formula	symmetry	functional	formation energy [eV/atom]	lab value
tetragonal SrLaMgNbO6	I-4	r2SCAN	-3.32	-
monoclinic CuSeO3 (copper selenite)	P21/c	r2SCAN+rVV10	-0.81	CuSeO3 (orthorhombic, Pbca): formation enthalpy -431.5 kJ/mol (298 K)
triclinic ZnIn2Te3Se	P1	r2SCAN+rVV10	-0.53	-
triclinic Sr3Ru2O9	P-1	r2SCAN	-2.00	-
tetragonal CeCoGeH	P4/nmm	r2SCAN	-0.62	-
trigonal LaFeN2	P3121	r2SCAN	-1.01	-
tetragonal Ba3NiON2	P4/mmm	r2SCAN	-1.23	-
trigonal NiSnTeO6	P-31c	r2SCAN+U	-1.45	-
Y-124 (Y-124)	-	r2SCAN	-1.90	-
tetragonal Ag3AsSe4	I-42m	r2SCAN+rVV10	-0.07	-
Hg3Se2S	Cc	r2SCAN+rVV10	-0.22	-
monoclinic YCl3 (yttrium chloride)	C2/m	r2SCAN+rVV10	-2.68	formation enthalpy -1000 kJ/mol (298 K, evaluated from experimental literature data)
ZnGeF6	R-3	r2SCAN	-2.65	-
spinel cadmium indate	-	r2SCAN	-1.70	-
cubic silver niobate	-	r2SCAN	-2.05	-
NaGeSbO5	C2/c	r2SCAN	-1.82	-
cubic Cd2Sb2O7 (cadmium pyroantimonate)	Fd-3m	r2SCAN	-1.55	-
orthorhombic ZnBeTe2	Pmn21	r2SCAN+rVV10	-0.48	-
orthorhombic CuGeIrS4	Imma	r2SCAN	-0.53	-
lacunar spinel GaMo4S8	F-43m	r2SCAN	-0.93	-
monoclinic CeHo3S6	P21/m	r2SCAN	-2.43	-
hexagonal Ba3Ta6Si4O26	P-62m	r2SCAN	-3.23	-
monoclinic Ag2HgSnSe2S2	C2	r2SCAN+rVV10	-0.28	-
rhombohedral Fr3In2Br9	R-3c	r2SCAN+rVV10	-1.51	-